DFT results

* monoclinic SnGeS2Se2 in Cm, +2% (100) biaxial strain: HSE06+D3 mean atomic volume 24 Å3/atom
* rhombohedral AgYPo2 in R-3m: r²SCANh mean atomic volume 31 Å3/atom
* hexagonal CsTiI3 in P6_3/mmc, +1% (10-10) biaxial strain: GGA-PBEsol density of states within about 0.2 eV of the Fermi energy 0.833 states/eV per atom, spin polarization near EF 83.40 %, max. atomic spin moment ms 1.055 μ_B, strain energy 0.880 meV per atom, average in-plane stress (tensile positive) 0.288 GPa
* HfSn2GeO8 in Cmmm: GGA-PBEsol direction-averaged hole mass mh (harmonic mean) 1.641 m0, G_VRH 100.6 GPa, Young's modulus E in the Hill approximation 259.6 GPa, Poisson's ratio (Voigt–Reuss–Hill average) 0.291, polycrystalline P-wave velocity 6.791 km/s
* trigonal LaErCu2Si2 in P-3m1: r2SCAN meta-GGA net spin moment 0.5 Bohr magnetons per atom
* beta-lead dioxide: r2SCAN meta-GGA reflectance at 589 nm 19.29 %, refractive index at a wavelength of 589 nm 2.406, imaginary part of the refractive index at 589 nm 0.568, refractive index at a wavelength of 193 nm 1.699, imaginary part of the refractive index at 193 nm 0.832 [measured: refractive index = 2.3 (plattnerite, at 671 nm, nearly opaque, no birefringence seen)]
* BaTiSe3 in P3m1: GGA-PBEsol C13 40.82 GPa, C33 72.55 GPa, C44 28.63 GPa, Poisson's ratio (Voigt–Reuss–Hill average) 0.338, polycrystalline P-wave velocity 3.922 km/s, polycrystalline transverse sound velocity 1.941 km/s
* monoclinic Ca2IrGaO6 in C2/m, -0.75% (010) biaxial strain: r2SCAN meta-GGA mean atomic volume 11 Å3/atom
* rhombohedral GeBiSe3 in R-3: optPBE-vdW heat of formation -0.3 eV/atom
* tetragonal manganese monoboride (MnB) in I4_1/amd: optB88-vdW net spin moment 0.8 Bohr magnetons per atom [measured: MnB (Pnma): saturation moment per atom = 0.96 μB]
* CoCu7 in P-6m2, on the lattice of AgCu7: GGA-PBEsol net spin moment 0.2 Bohr magnetons per atom
* tetragonal Na5PO4Te in P4/nmm: r2SCAN meta-GGA mean atomic volume 19 Å3/atom
* monoclinic MnPdSeS3 in Cm, uniaxial strain ε = +1.6% along [010]: r²SCAN+rVV10 net spin moment 0.5 Bohr magnetons per atom
* hexagonal Ta4Ti3 in P6/mmm: r2SCAN meta-GGA density of states within about 0.2 eV of the Fermi energy 1.572 states/eV per atom
* L12 TaCo3 in Pm-3m: vdW-DF2 density of states within about 0.2 eV of the Fermi energy 0.915 states/eV per atom, Fermi velocity averaged over the Fermi surface 2.652 10⁵ m/s
* orthorhombic titanium disilicide (TiSi2) in Cmmm: RPA@r²SCAN (remark: doubtful: it includes the strain energy of another functional's geometry) heat of formation -0.3 eV/atom [measured: TiSi2 (Fddd): formation enthalpy = -170 kJ/mol (give or take 0.029, by high-temperature calorimetry)]